monoclinic Sn<sub>4</sub>Ge<sub>3</sub>Si<sub>5</sub> (Pm), Sn-site Pb (Pb<sub>Sn</sub>) (next to 2 Si and 2 Sn), on 1 of 8 sublattice sites
functional: WC
remark: doubtful: it includes the strain energy of another functional's geometry
ΔE<sub>sub</sub>: 0.66 eV

eta-Ti<sub>3</sub>N<sub>2</sub> (R-3m)
functional: DFT (PBEsol)
lowest zone-center optical phonon frequency (negative if imaginary): 139.7 cm⁻¹

Hf3Zr2S6Te4 (Cm), sheet, 2 layers
functional: r2SCAN+D3(BJ)
CBM depth below vacuum: 4.98 eV

trigonal BaSr<sub>2</sub>RuSb<sub>2</sub>O<sub>6</sub> (P3m1)
functional: PBEsol+DMFT
calculated bandgap: 0.00 eV

orthorhombic BiAsS<sub>3</sub> (Pnma), (001) face, 19.5-Å-thick slab
functional: r2SCAN+rVV10
E<sub>surf</sub>: 0.30 J/m2

CaAuBiSe3 (P21/m), (010) surface, 4.0 Å film
functional: HSEsol
calculated bandgap: 1.95 eV

tetragonal KSb<sub>4</sub>F<sub>13</sub> (I-4), neutral F vacancy defect (Vac<sub>F</sub>) (site 3 of 4), calculated in a cell of 36 atoms
functional: HSE06 hybrid DFT
calculated widest gap in the density of states around E<sub>F</sub>: 2.507 eV
calculated E<sub>LUMO</sub> − E<sub>HOMO</sub>: 2.261 eV
net spin magnetic moment per cell: 1 Bohr magnetons
largest on-site spin moment: 0.143 Bohr magnetons

DyIr₂Si₂ (I4/mmm)
functional: r2SCAN meta-GGA
cell volume per atom: 16.5 Å^3/atom

monoclinic barium aluminate (P2<sub>1</sub>/m)
functional: rigid-ion Morse (force field)
cell volume per atom: 11.8 Å^3/atom
observed: BaAl2O4 (P6322): volume = 14.88 Å³/atom (diffraction)

monoclinic SbGaS<sub>2</sub>Te (Cc), (010) face, 13.9-Å-thick slab
functional: r2SCAN meta-GGA
E<sub>vac</sub> − E<sub>VBM</sub>: 5.36 eV

orthorhombic K<sub>3</sub>NbSe<sub>2</sub>Te<sub>2</sub> (Fmm2)
functional: DFT (PBEsol)
electron band mass: 0.94 m_0

tetragonal Ta<sub>4</sub>AlSi (I422), (100) face, 6.2-Å-thick slab
functional: DFT-LDA
remark: doubtful: it includes the strain energy of another functional's geometry
E<sub>surf</sub>: 3.34 J/m2

tetragonal Y<sub>3</sub>Cu<sub>2</sub>Al (P4/mmm), (110) face, 4.9-Å-thick slab
functional: SevenNet-0 (machine-learned potential)
E<sub>surf</sub>: 0.77 J/m2

monoclinic ZrTiTe<sub>3</sub> (P2<sub>1</sub>/m), (010) face, 5.7-Å-thick slab
functional: DFT (PBEsol)
WF: 4.68 eV

monoclinic CSi<sub>7</sub> (C2/m), (100) face, 7.5-Å-thick slab
functional: DFT (PBEsol)
WF: 4.82 eV

tetragonal PtPd<sub>2</sub>Al (I4/mcm), (101) face, 6.7-Å-thick slab
functional: HSE06 hybrid DFT
WF: 4.96 eV